orthorhombic Bi₂GeO₅ (space group Cmc2₁, #36) was studied in DFT (PBEsol), where its static dielectric constant ε_0 in the Fröhlich polaron model equals 31.7 and its average energy of the polar LO modes equals 46 meV. rutile TiO2 (space group P42/mnm) was studied in DFT (r2SCAN), where its theoretical Kane parameter E_p for the transition across the lowest direct bandgap equals 0.00 eV. Within r2SCAN+rVV10, LaAl2N3 (space group Cmc21) is found to have a pressure coefficient of the mean refractive index of 0.31 10⁻³ per GPa, a largest stress-optical coefficient of 6.69 per TPa, a maximum M_2 (longitudinal acoustic mode) of 1.65 10⁻¹⁵ s³/kg and a highest value of the Brillouin figure n⁷p²/(ρv) of 208 10⁻⁹ m² s/kg. Within DFT (r2SCAN), rhombohedral Tl₈CaO₅ (thallium calcium oxide) (space group R-3m, #166) is found to have a cell volume per atom of 22 Å3/atom. tetragonal Bi₆Ba₂O₈Se₃ (space group P-4m2, #115) was studied in BEEF-vdW, where its magnetization M equals 0.0 μB per atom. tetragonal PtSe (platinum selenide) (space group P4₂/mmc, #131) (temperature: 300) was studied in Boltzmann equation in the hybrid HSE06, where its average lattice thermal conductivity at 300 K from the Boltzmann transport equation (HSE06) equals 48.26 W m⁻¹ K⁻¹, its phonon thermal conductivity κ_ph in the direction where it is lowest, from the Boltzmann equation with HSE06 at 300 K equals 43.71 W m⁻¹ K⁻¹, its κ_L,max/κ_L,min at 300 K (HSE06, BTE) equals 1.16, its mean frequency-normalised phonon linewidth at 300 K from HSE06 Boltzmann transport equals 0.28 % and its ratio of coherences' conductivity κ_C to total lattice thermal conductivity at 300 K (Boltzmann equation, HSE06) equals 0.09 %. Within DFT (r2SCAN), tetragonal ScTi₂N₃ (scandium titanium nitride) (space group I4/mmm, #139) is found to have a cell volume per atom of 10 Å3/atom. LiVF6 (space group R-3) was studied in DFT (r2SCAN), where its ρ equals 2.97 g/cm3, its energy above the lowest-energy combination of other phases equals -60 meV atom⁻¹ and its E_coh equals 4.49 eV/atom. Within r2SCAN+rVV10, triclinic BaB₃N₃F₂ (space group P-1, #2) is found to have a theoretical energy band gap of 4.9 eV. Mg2SnGeN4 (space group Pmn21) was studied in r2SCAN, for one domain at 0 K, where its abs(d_33) equals 7.0 pC/N. ScTaRu2 (space group Fm-3m) was studied in DFT (r2SCAN), where its enthalpy of formation equals -0.7 eV/atom. Within HSEsol, cubic Hf₃Ni₃Sb₄ (hafnium nickel antimonide) (space group I-43d, #220) is found to have an enthalpy of formation of -0.8 eV/atom. trigonal Bi₃Ni₂TaO₉ (bismuth nickel tantalum oxide) (space group P3c1, #158) (temperature: 300) was studied in Boltzmann equation in PET-OMat, on a structure that the potential relaxed and DFT didn't, where its MLIP-predicted mean relative line width of the phonon modes at 300 K from the Peierls-Boltzmann equation equals 5.58 %, its off-diagonal share of the lattice thermal conductivity at 300 K in an MLIP-based BTE calculation equals 29.07 %, its MLIP-BTE ratio of four-phonon to total scattering for heat-conducting modes at T = 300 K equals 12.2 % and its phonon mean free path at which the normalized cumulative κ_L reaches 0.5 (BTE with an MLFF, T = 300 K) equals 21.2 nm. Within DFT (r2SCAN), hexagonal TiN (titanium nitride) (space group P6₃/mmc, #194) is found to have a cell volume per atom of 10 Å3/atom. When TiN (Fm-3m) is measured, the volume is 9.49 Å³/atom (diffraction). A (001)-oriented surface of tetragonal PrIr₂Si₂ (praseodymium iridium silicide) (space group I4/mmm, #139) was studied in DFT (r2SCAN), where its electron work function equals 2.5 eV. Within DFT (r2SCAN), tetragonal intermetallic HfTa₂Nb₅ (space group P4/mmm, #123) is found to have a cell volume per atom of 19 Å3/atom.